First-principles data

At the HSE06 level, Pb4SeS3 (R-3m) shows a calculated bandgap of 0.78 eV.
At the G0W0 with spin-orbit coupling level, orthorhombic strontium hafnate (Pnma) shows a calculated bandgap of 6.47 eV. When SrHfO3 (Pnma) is measured, the band gap is 6.1 eV (film, spectroscopic ellipsometry).
According to G0W0 with spin-orbit coupling, tetragonal zinc beryllium telluride (ZnBeTe2) (P-4m2) has a calculated bandgap of 2.74 eV.
According to HSE06, cubic sodium tungstate (Fd-3m) has a calculated bandgap of 6.76 eV.
At the r²SCAN level, Ti2Nb5Mo4 (I4/mmm) shows a calculated bandgap of 0.00 eV.
At the HSE06 level, wurtsalt ZnZrN2 (P3m1) shows a calculated bandgap of 3.21 eV.
According to HSE06, Ca2HgO3 (R-3m) has a calculated bandgap of 3.59 eV.
At the HSE06 level, monoclinic zinc orthoarsenite (P21/c) shows a calculated bandgap of 5.15 eV.
At the HSE06 level, triclinic Ga11O15N (P1) shows a calculated bandgap of 3.49 eV.
According to r²SCAN, tetragonal scandium bismuth oxide (Sc4Bi2O) (I4/mmm) has a calculated bandgap of 0.00 eV.
According to HSE06, rhombohedral HgGaSbTe (R3m) (remark: without spin-orbit coupling) has a calculated bandgap of 0.22 eV.
According to DD-r2SCANH with spin-orbit coupling, tetragonal silver mercury aluminum sulfide (AgHg2AlS4) (I-42m) has a calculated bandgap of 1.77 eV.
According to G0W0 with spin-orbit coupling, orthorhombic Sc2SeS2 (Immm) has a calculated bandgap of 2.54 eV.
According to HSEsol, cubic rubidium telluride has a calculated bandgap of 2.66 eV. Measurements on Rb2Te (phase not stated) find a band gap of 3.3 eV.
At the r²SCAN level, G-phase Sc6Ni16Ge7 shows a calculated bandgap of 0.00 eV.
According to r2SCAN+rVV10, rhombohedral ZnAlSbTe (R3m) has a calculated bandgap of 0.00 eV.